Calculated properties

* ThAuSi (P-6m2): phonons alone in r2SCAN, at 300 K electron λ_mfp (300 K, r2SCAN) 1.9 nm
* rock-salt ZnTe (Fm-3m): r2SCAN+rVV10 photon-energy span of the optically clear window above the lowest-lying plasmon mode 0.74 eV, hyperbolic bandwidth 0.00 eV, chroma 10, L* 72, a* value -3, b* (yellowness/blueness) -9
* zinc-blende CdSe, temperature: 300, grain: 50: Boltzmann equation in PET-MAD, on a structure that the potential relaxed and DFT didn't orientationally averaged κph at T = 300 K from the BTE with MLIP force constants 9.60 W/(m·K), maximum directional lattice thermal conductivity κ_lat at T = 300 K (BTE with MLIP force constants) 9.60 W/(m·K), min. principal κL (300 K, BTE, MLIP) 9.60 W/(m·K), ratio of κL along the most conductive direction to that along the least conductive at 300 K (Boltzmann transport, ML interatomic potential) 1.00, mean lattice contribution to the thermal conductivity at 300 K with all elements monoisotopic (Boltzmann equation, machine-learnt potential) 9.90 W/(m·K), mean relative phonon linewidth at 300 K (BTE, machine-learning potential) 3.1 %; vs experiment: CdSe (wurtzite, P63mc): thermal conductivity = 6.2 W/(m K) (single crystal)
* ScLiRb2F6 (Fm-3m, No. 225): DFT (r2SCAN) crystal density 3.90 g/cm^3, ΔE vs. competing phases -7 meV/atom, cohesive energy of the solid 4.84 eV/atom
* SnBa2Cs2Te (P21/m, No. 11): hybrid DFT (HSE06) calculated direct gap Eg^dir 0.72 eV
* Lu2CCl2 (R-3m): r2SCAN+rVV10 magnetization M 0.00 μ_B/atom
* TaAgOCl4 (C2/m, No. 12): r2SCAN+rVV10 (remark: without LO-TO splitting) top zone-centre optical mode 468 cm^-1
* In2Au2La (I4/mmm, No. 139): DFT-PBEsol mean atomic volume 23.4 Å³/atom
* NbTlO3 (P4mm, No. 99): r2SCAN+rVV10 formation energy from the elements -2.31 eV/atom
* half-Heusler IrHfSb (F-43m, No. 216), element: Sb: PBEsol, harmonic Sb RMS thermal displacement per Cartesian direction at 298 K from PBEsol 0.061 Å
* PbLi2O3 (C2/c, No. 15): hybrid DFT (HSE06) mean atomic volume 10.6 Å³/atom
* K3NbO(HF2)F5 (C2/c): DFT (r2SCAN) mean atomic volume 16.0 Å³/atom; vs experiment: volume = 16.28 Å³/atom (diffraction)